Calculated properties

MACE-MPA-0 (machine-learned potential) gives V₄CN₃ (Pmmm) a mean atomic volume of 8.7 Å^3/atom.

SevenNet-l3i5 (machine-learned potential) gives Ti7NiSi8 (Cm) a mean atomic volume of 14.7 Å^3/atom.

GFN1-xTB (tight binding) predicts that Ge₅Si₂C (P3m1) has a mean atomic volume of 20.9 Å^3/atom.

DFT (PBEsol) gives Sr2HfTiO6 (Fm-3m) (+1% biaxial strain in the (001) plane) a mean atomic volume of 13.0 Å^3/atom.

DFT (PBEsol) gives RbScTa₂O₆ (I4̄2m) a mean atomic volume of 12.2 Å^3/atom.

r²SCAN+D3(BJ) predicts that Pt4SSe4Te3 (Cm) has a mean atomic volume of 22.2 Å^3/atom.

r²SCAN+rVV10 predicts that Nb₂WMoS₈ (Pmm2) (+1% biaxial strain in the (010) plane) has a mean atomic volume of 18.8 Å^3/atom.

MACE-MPA-0 (machine-learned potential) predicts that HfNbN₂ (P6̄m2) has a mean atomic volume of 11.1 Å^3/atom.

DFT (PBE) predicts that Zr₆CN₃ (R3) (-1.5% biaxial strain in the (0001) plane) has a mean atomic volume of 14.5 Å^3/atom.

DFT (PBEsol) gives RuNiAl₂ (P4/mmm) a mean atomic volume of 12.5 Å^3/atom.

DFT (PBEsol) predicts that ZrHfO₄ (C2/m) has a mean atomic volume of 14.1 Å^3/atom.

LAK predicts that RuIrGeSi (P4mm) has a mean atomic volume of 13.9 Å^3/atom.

DFT (PBE) predicts that WSb (P6₃/mmc) has a mean atomic volume of 21.8 Å^3/atom.

DFT (r2SCAN) predicts that Hf₅Ge₃ (P6₃/mcm) has a mean atomic volume of 18.9 Å^3/atom.

MACE-MPA-0 (machine-learned potential) gives La₂TiNbO₇ (Ama2) a mean atomic volume of 14.5 Å^3/atom.

DFT (PBEsol) gives cubic SrNbO₃ (-3% uniaxial strain along [001]) a mean atomic volume of 12.7 Å^3/atom. As measured, unstrained SrNbO3 (Pnma) has a volume of 13.07 Å³/atom (diffraction).

DFT (PBE) gives AlTaO4 (Cmc21) a mean atomic volume of 12.2 Å^3/atom. In experiments on AlTaO4 (C2/m), the volume is 11.73 Å³/atom (diffraction).

EAM (force field) gives Co₂NiAg (P3m1) a mean atomic volume of 12.8 Å^3/atom.

SevenNet-l3i5 (machine-learned potential) predicts that SnSeO₅ (Pnma) has a mean atomic volume of 16.9 Å^3/atom.

WC gives α-Ti (P63/mmc) a mean atomic volume of 16.7 Å^3/atom. Experimentally, it has a volume of 17.66 Å³/atom (diffraction).

MACE-MPA-0 (machine-learned potential) predicts that As2Sn2O7 (Fd-3m) has a mean atomic volume of 12.6 Å^3/atom.

DFT-LDA predicts that VSn₄S₉Se (P3m1) has a mean atomic volume of 20.8 Å^3/atom.

PET-OMat-S (machine-learned potential) gives Cu₂Co₃Ni₃ (R3̄m) (at 20 GPa) a mean atomic volume of 10.2 Å^3/atom.

SevenNet-0 (machine-learned potential) predicts that La₃NbO₇ (Cmmm) has a mean atomic volume of 15.7 Å^3/atom. Measurements on La3NbO7 (Cmcm) find a volume of 15.01 Å³/atom (diffraction).

SevenNet-0 (machine-learned potential) predicts that ThGd (Pm-3m) (remark: not the ground state) has a mean atomic volume of 31.9 Å^3/atom.

DFT (PBEsol) predicts that orthorhombic tridymite (silica) (C222₁) (+1.5% uniaxial strain along [010]) has a mean atomic volume of 15.6 Å^3/atom. In experiments on unstrained SiO2 (C2221), the volume is 15.08 Å³/atom (diffraction).

DFT (PBE) predicts that SnGe3HfSiN8 (Pm) has a mean atomic volume of 13.7 Å^3/atom.

DFT (PBEsol) gives Hf₂SnGeO₈ (Cmmm) (-0.5% biaxial strain in the (001) plane) a mean atomic volume of 11.5 Å^3/atom.

DFT (PBEsol) gives InAuO (Cmme) a mean atomic volume of 19.7 Å^3/atom.

PET-OMat-S (machine-learned potential) predicts that HfLu (P6̄m2) has a mean atomic volume of 25.2 Å^3/atom.

DFT (PBEsol) predicts that TaWMo₂Si₈ (Pmmm) (-0.75% biaxial strain in the (100) plane) has a mean atomic volume of 13.5 Å^3/atom.

DFT (PBE) predicts that LaYSc₂O₆ (P4/mmm) has a mean atomic volume of 13.2 Å^3/atom.